Li2Sn2O5 in Ccc2, +0.5% uniaxial strain along [010] | HSE06@PBE | calculated bandgap energy 3.55 eV
Zr₃N₂O₃ in Cmc2₁, orthorhombic, -1.5% biaxial strain in the (001) plane | r2SCAN | hole effective mass (harmonic mean over directions) 1.683 m₀ | direction-averaged in-plane stress σip (positive for tension) -5.852 GPa
ordered Al₀.₇₅In₀.₂₅P in P4̄3m, cubic, +1% biaxial strain in the (001) plane, other dimensions held | GFN1-xTB (tight binding) | lowest zone-center optical phonon frequency (negative if imaginary) 82.13 1/cm
PdAuPb₄ in I422, tetragonal, +2.4% biaxial strain in the (001) plane | r2SCAN | lattice parameter a 7.310 Å | c-axis length 5.722 Å | density 12.30 g cm⁻³ | mean nearest-neighbor separation 3.017 Å | distance from palladium to the closest atom in its first coordination shell 2.861 Å | largest Pd–ligand distance in the first coordination shell 3.095 Å
ScNbSn₄ in I422, tetragonal, -0.75% biaxial strain in the (110) plane | PBEsol | density of states within about 0.2 eV of the Fermi energy 0.741 states/eV per atom | elastic strain energy 1.284 meV atom⁻¹ | direction-averaged in-plane stress σip (positive for tension) -1.164 GPa
Sn₅Ge in F222, orthorhombic, -3% biaxial strain in the (001) plane, other dimensions held | PBEsol | density of states within about 0.2 eV of the Fermi energy 0.417 states/eV per atom | elastic strain energy 21.76 meV atom⁻¹ | direction-averaged in-plane stress σip (positive for tension) -4.759 GPa
ordered NaTa₀.₅Nb₀.₅O₃ in R3̄, rhombohedral, -3% uniaxial strain along [0001] | PBE | conduction-band effective mass 0.51 m₀
In₂AlAs₃ in Pm, monoclinic, +1.2% uniaxial strain along [100] | r2SCAN | V/N 26.6 A^3/atom
SnSi₂Ge₃ in I4̄m2, tetragonal, -0.75% biaxial strain in the (001) plane | GFN1-xTB (tight binding) | V/N 24.4 A^3/atom
Pb₂TiTaO₆ in P4/mmm, tetragonal | r2SCAN | density of states within about 0.2 eV of the Fermi energy 0.256 states/eV per atom | spin polarization near EF 55.76 % | highest spin magnetic moment among all atomic sites 0.596 μ_B
Ta₄MoS₁₀, two-dimensional crystal, +0.8% biaxial strain in its plane | LDA | workfunction 6.20 eV
YSbI₆ in R3, rhombohedral | PET-MAD-S 1.6+D3(BJ) (machine-learned potential) | elastic tensor component C44 4.55 GPa | ν (Hill average) 0.249
PtAgCu₂ in R3̄m, rhombohedral, -1.6% uniaxial strain along [0001] | PBE | lattice parameter a 2.780 Å | c-axis length 51.55 Å | density 12.41 g cm⁻³ | mean nearest-neighbor separation 2.673 Å | distance from platinum to the closest atom in its first coordination shell 2.648 Å | largest Pt–ligand distance in the first coordination shell 2.780 Å
ScCoPd in Imma, orthorhombic | PBE | formation enthalpy -0.48 eV/atom
TaVS₂Se₂ in P3m1, trigonal, at 1.5 GPa | PBE+D3(BJ) | lattice parameter a 3.283 Å | c-axis length 11.89 Å | density 6.792 g cm⁻³ | mean nearest-neighbor separation 2.443 Å | mean V-site bond distance (CN = 6) 2.424 Å
ordered In₀.₅Ga₀.₅P in Pmn2₁, orthorhombic, +3% shear strain between [001] and [100] | PBEsol | mean nearest-neighbor separation 2.396 Å | distance from gallium to the closest atom in its first coordination shell 2.345 Å | largest Ga–ligand distance in the first coordination shell 2.408 Å
Ti₃Nb₃Al₂C₄ in P3̄m1, trigonal, +3% biaxial strain in the (0001) plane | PBEsol | lattice parameter a 3.176 Å | c-axis length 18.23 Å | density 5.468 g cm⁻³ | mean nearest-neighbor separation 2.268 Å | distance from titanium to the closest atom in its first coordination shell 2.103 Å | largest Ti–ligand distance in the first coordination shell 2.213 Å
face-centered cubic Au | revTPSS | V/N 17.0 A^3/atom; vs observed: volume = 16.88 Å³/atom (293 K, diffraction)
tetragonal BaNi₂As₂, +3% uniaxial strain along [001] | MACE-MPA-0 (machine-learned potential) | elastic strain energy 1.716 meV atom⁻¹ | applied uniaxial stress (σ > 0 for tension) 0.830 GPa
ordered CdSe₀.₅Te₀.₅ in R3m, rhombohedral | HSE06 | calculated Eg^dir 1.100 eV
C2/c FeSiO₃ clinopyroxene, spins alternating (001) planes | LDA+U | highest spin magnetic moment among all atomic sites 3.595 μ_B
Nb₂CN in P4/mmm, tetragonal | SevenNet-0 (machine-learned potential) | incompressibility 311 GPa
IrMnO₄ in Cmmm, orthorhombic | RPBE (remark: not the ground state) | calculated bandgap energy 0.00 eV
Cr₂AlNbSe₆ in R3, rhombohedral, +1.5% biaxial strain in the (0001) plane | HSE06 | net magnetic moment μ 0.39 Bohr magnetons per atom
ordered Mg₀.₂₅Cd₀.₂₅Zn₀.₅O in P3m1, trigonal | PBE+D4 (remark: doubtful: it includes the strain energy of another functional's geometry) | formation enthalpy -1.64 eV/atom
Ba2Mn3As2O2 in I-4m2, -2% uniaxial strain along [110] | PBEsol | V/N 17.9 A^3/atom
AgCuAl₂ in Pmm2, orthorhombic, +1.5% uniaxial strain along [001] | r2SCAN | density of states within about 0.2 eV of the Fermi energy 0.229 states/eV per atom | mean Fermi velocity ⟨vF⟩ 8.515 10⁵ m/s | elastic strain energy 0.911 meV atom⁻¹ | applied uniaxial stress (σ > 0 for tension) 1.523 GPa
GaAlBP3 in C2221, +1.5% shear strain between [010] and [001] | PBEsol | calculated bandgap energy 1.10 eV
ScNbFe₄ in P6̄m2, hexagonal, at 2.5 GPa | PBE | density of states within about 0.4 eV of the Fermi energy 1.042 states/eV per atom | spin polarization near EF -4.18 % | highest spin magnetic moment among all atomic sites 1.725 μ_B
TiPdGe in P4/nmm | TPSS (remark: doubtful: it includes the strain energy of another functional's geometry) | formation enthalpy -0.45 eV/atom
ordered Mg₀.₂₅Zn₀.₇₅S₀.₅Se₀.₅ in P3m1, trigonal | PBEsol | conduction-band effective mass 0.15 m₀
bcc Ni, at 10 GPa | LDA | lattice parameter a 2.686 Å | density 10.06 g cm⁻³ | mean nearest-neighbor separation 2.326 Å | distance from nickel to the closest atom in its first coordination shell 2.326 Å | largest Ni–ligand distance in the first coordination shell 2.326 Å | ΔV/V -3.521 %; vs observed: Ni (Fm-3m) at ambient pressure: density = 8906 kg/m³ (293 K); Ni (bcc, Im-3m): a = 2.82 Å (film, for GaAs(001), epitaxial on GaAs(001), grown at 170 K)